DFT results

HSE06+D3 gives a sheet of ZrSn2S6 [P-31m] (2 layers) a cleavage energy of 0.22 J/m². DFT (PBEsol) predicts that a neutral Ti vacancy (site 2 of 3) in Ti2Se3 [P-31c] (40-atom cell) has a density of states within about 0.4 eV of the Fermi level of 0.614 states/eV per atom. r2SCAN meta-GGA predicts that a neutral Se vacancy (4-fold site) in K2Se5 [C2/m] (28-atom cell, K-rich) has a defect formation energy of 0.11 eV. rev-vdW-DF2 gives a nanosheet of NbOBr₂ [No. 2] (1 ML) an ionization potential of 5.88 eV. HISS gives the (101) surface of scheelite-type CaMoO4 [I41/a] (14.2 Å film) an ionization potential of 7.95 eV. rVV10 gives I substituting for Se in 1T-VSe2 [P-3m1] (1 in 18) a density of states within about 0.4 eV of the Fermi level of 0.690 states/eV per atom, a spin polarisation near the Fermi level of 16.12 %, a net spin moment of the cell of 3.478 μB and a largest spin moment on one atom of 0.873 μB. BLYP predicts that Ta₄Mo₂ZnGa₃ [No. 38] (remark: doubtful: it includes the strain energy of another functional's geometry) has an energy of formation of -0.01 eV per atom. BEEF-vdW gives ScFeCo₂Sb₂ [No. 31] a net moment of 0.50 μB per atom. r2SCAN+rVV10 predicts that the (0001) surface plane of Sc₄Pd₂Al [No. 166] (22.0 Å thick film) (remark: doubtful: it includes the strain energy of another functional's geometry) has a surface energy of 1.12 J/m². HISS predicts that the (101̄0) surface plane of TaNiSi [No. 189] (5.3 Å thick film) has a calculated band gap of 0.00 eV. r2SCAN+SOC predicts that As on the P site (As_P) in Ti₄P₃ [No. 220] (1 in every 12 substituted) has a substitution energy of 0.65 eV. HSE06 hybrid DFT predicts that Sc on the Pt site (Sc_Pt) in L12 TiPt₃ (1 in every 24 substituted) (remark: doubtful: it includes the strain energy of another functional's geometry) has a substitution energy of 0.27 eV. r2SCAN meta-GGA predicts that a neutral Sn vacancy (V_Sn) in Cu₂PdSn [No. 31] (32-atom host supercell, chemical potentials taken from the elemental phases) has a defect formation energy of 1.84 eV. DFT (PBEsol) predicts that SrAs₂S₆ [No. 162] has a volume of 23.1 Å³ per atom. HSE06 hybrid DFT predicts that Ti on the Ge site (Ti_Ge) in stannite Cu₂CdGeSe₄ (1 in every 4 substituted) has a calculated widest gap near the Fermi level of 1.276 eV and a calculated gap between filled and empty levels of 1.276 eV. In the lab, undoped Cu2CdGeSe4 (I-42m) shows a band gap of 1.29 eV (300 K). DFT (PBEsol) predicts that the (100) surface of PtPb2 [I4/mcm] (13.9 Å film) has a surface energy of 0.52 J/m². r2SCAN meta-GGA gives LaYBC₂ [No. 107] an energy of formation of -0.52 eV per atom. PBEsol+DMFT predicts that the (10-11) surface of IrPt3Ni3 [R-3] (11.0 Å film) has a largest lasting moment of a d shell in the paramagnet of 0.398 μB, a largest instantaneous moment of a d shell of 1.077 μB and a mass enhancement of the quasiparticles of 1.494. DFT (PBEsol) gives a neutral Cu vacancy (V_Cu) in KCuH₂ [No. 12] (32-atom host supercell, chemical potentials taken from the elemental phases) a defect formation energy of 1.41 eV. DFT-LDA predicts that the (110) surface of Sr2Zn3 [Cmce] (7.4 Å film) (remark: doubtful: it includes the strain energy of another functional's geometry) has a surface energy of 0.72 J/m². DFT (PBEsol) gives Mo on the Nb site (Mo_Nb) in TiNbSn₄ [No. 140] (1 in every 4 substituted) a density of states within about 0.4 eV of the Fermi level of 0.648 states/eV per atom. AM05 predicts that W on the Ti site (W_Ti) (site 4 of 5) in Ti₅VC₂N₄ [No. 8] (1 in every 15 substituted) (remark: doubtful: it includes the strain energy of another functional's geometry) has a substitution energy of 3.38 eV. rev-vdW-DF2 gives TaV5C6 [C2/m] a density of states within about 0.4 eV of the Fermi level of 0.556 states/eV per atom. N12 predicts that a slab model of the (100) surface of CaPd₂InGa (thickness: approx. 9 Å, indexing: ordered cell, substitution: Sn for outermost Ga) has a density of states within about 0.2 eV of the Fermi level of 0.584 states/eV per atom. TASK gives the (112̄0) surface plane of ordered In₀.₄Al₀.₆P₀.₈Sb₀.₂ [No. 160] (6.1 Å thick film) an electron affinity of 4.44 eV. DFT (PBEsol) gives the (110) surface plane of Au₃AgCu₂ [No. 123] (8.0 Å thick film) a work function of 4.95 eV. HSE06 hybrid DFT predicts that the (010) surface of SrZrSe3 [Pnma] (3.9 Å film) has an ionization potential of 6.70 eV. r2SCAN meta-GGA gives a neutral F vacancy (V_F) (next to 1 Bi, 8 F, 2 Hg and 1 Na) in NaHgBiF₆ [No. 143] (27-atom supercell) a calculated widest gap near the Fermi level of 2.376 eV and a calculated gap between filled and empty levels of 0.485 eV. HISS gives a slab model of the (100) surface of Na₃H₂I (thickness: approx. 9 Å, indexing: ordered cell, substitution: Ag for outermost Na) an electron affinity of 2.81 eV. PET-OMAD-S (machine-learned potential) gives Pt₅Cu₂Ga [No. 55] a lowest optical phonon at the zone centre (negative if imaginary) of 40.95 cm⁻¹. DFT (PBEsol) gives In substituting for Zn in a sheet of SnZnSSe (1 in 9) (remark: doubtful) a work function of 4.10 eV. r2SCAN meta-GGA predicts that the (112̄0) surface plane of NbAuAl [No. 187] (13.1 Å thick film) has a density of states within about 0.2 eV of the Fermi level of 0.548 states/eV per atom.